Computed values

- MgZn3O4 in P3m1, -1.6% biaxial strain in the (0001) plane: GW (G₀W₀@PBEsol) computed minimum direct energy gap 2.498 eV [lab value: MgZn3O4 (alloy, P63mc): band gap 3.83 eV (film, optical absorption)]
- Al3Ga2BN6 in P3m1: PBEsol hole conductivity effective mass (directional harmonic mean) 0.651 m0
- ordered Mg0.5Zn0.5O in P3m1, +0.5% biaxial strain in the (0001) plane: PBE lowest optical phonon frequency at Γ (imaginary shown as negative) 130.1 1/cm, relative permittivity εr (electronic contribution, averaged over directions) 3.779
- TaOTe in Cmmm: PBE formation enthalpy -1.12 eV/atom
- ordered W0.5Mo0.5N in Pmm2, +1.5% uniaxial strain along [010], other dimensions held: PBEsol (remark: without LO-TO splitting) ω_max(Γ) 576 1/cm
- SnWSe4 in P2/m, at 4 GPa: rev-vdW-DF2 cell volume per atom 22.1 A^3/atom
- Fe2PtPd in Pmmm: PBEsol cell volume per atom 13.3 A^3/atom
- PtMn3F8 in P-42m, on the lattice of Mn3NiF8: PBEsol (remark: doubtful) N(E) within ~0.4 eV of EF 0.310 states/eV per atom, electron spin polarization in an energy window around EF 90.57 %
- CdZn2S3 in P3m1, -1.6% biaxial strain in the (0001) plane: Stillinger-Weber (force field) cell volume per atom 21.0 A^3/atom
- silicon (Si) in C2/m, +3.6% uniaxial strain along [100]: GFN1-xTB (tight binding) cell volume per atom 23.3 A^3/atom [lab value: unstrained Si (Fd-3m): volume 20.02 Å³/atom (300 K, diffraction)]
- yttrium orthoaluminate (YAlO3) in P3m1: SevenNet-l3i5 (machine-learned potential) single-crystal elastic constant C44 39.57 GPa, Poisson's ratio (Voigt–Reuss–Hill average) 0.292, polycrystalline P-wave velocity 5.653 km s⁻¹, transverse acoustic velocity vT in polycrystalline form 3.064 km s⁻¹, ΘD (elastic) 437.4 K [lab value: YAlO3 (Pnma): longitudinal speed of sound 8.13 km/s (at room temperature, from the elastic moduli and density); YAlO3 (perovskite structure, Pnma): transverse speed of sound 4.57 km/s (polycrystal)]
- disilicon dinitride oxide (Si2N2O) in Cmc2_1, +1% uniaxial strain along [100]: LDA (remark: without LO-TO splitting) ω_max(Γ) 1064 1/cm
- NiPd2CoGe4 in Pm, -1.5% uniaxial strain along [001]: optB88-vdW N(E) within ~0.2 eV of EF 0.320 states/eV per atom
- delafossite CuRhO2 in R-3m: PBEsol cell volume per atom 11.5 A^3/atom [lab value: volume 11.71 Å³/atom (diffraction)]
- ordered Hf0.5Ti0.5Si in P2_1/m, +2.25% shear strain between [010] and [100]: PBE average nearest-neighbor distance 2.522 Å, shortest Si–neighbor distance in the first coordination shell 2.402 Å, longest Si–neighbour distance in the first coordination sphere 2.842 Å
- HfTiGe2 in Cmmm: PBE N(E) within ~0.2 eV of EF 0.475 states/eV per atom, Fermi velocity averaged over the Fermi surface 3.844 10⁵ m/s
- Al3PAs2 in Imm2, -2% uniaxial strain along [010]: PBEsol lattice constant a 3.968 Å, cell length b 11.65 Å, lattice parameter c 5.655 Å, density ρ 3.325 g cm⁻³, average nearest-neighbor distance 2.391 Å, shortest Al–neighbor distance in the first coordination shell 2.359 Å
- α-bismuth ferrite: PBEsol (remark: doubtful) computed minimum direct energy gap 0.999 eV
- ordered Ge0.25Si0.75O2 in Cmmm, +1.6% biaxial strain in the (001) plane, other dimensions held: PET-OMAD-S (machine-learned potential) ΔE vs. the undeformed cell 6.849 meV per atom, average in-plane normal stress (+ tensile, − compressive) 8.026 GPa
- HfZrTi2O8 in Pm: RPBE computed band-gap energy 2.83 eV
- PbSb2O6-type calcium metaantimonate: PBE computed minimum direct energy gap 3.260 eV
- bismuth telluride (Bi2Te3), nanosheet, +0.5% biaxial strain in its plane: PBE0@PBE computed band-gap energy 1.97 eV
- Al3CuNiCo in P4mm, on the lattice of PtNiCuAl3: PBEsol magnetic moment 0.08 μB per atom
- WNb in Cmmm: PBE lattice constant a 3.231 Å, cell length b 4.560 Å, lattice parameter c 4.596 Å, density ρ 13.57 g cm⁻³, average nearest-neighbor distance 2.795 Å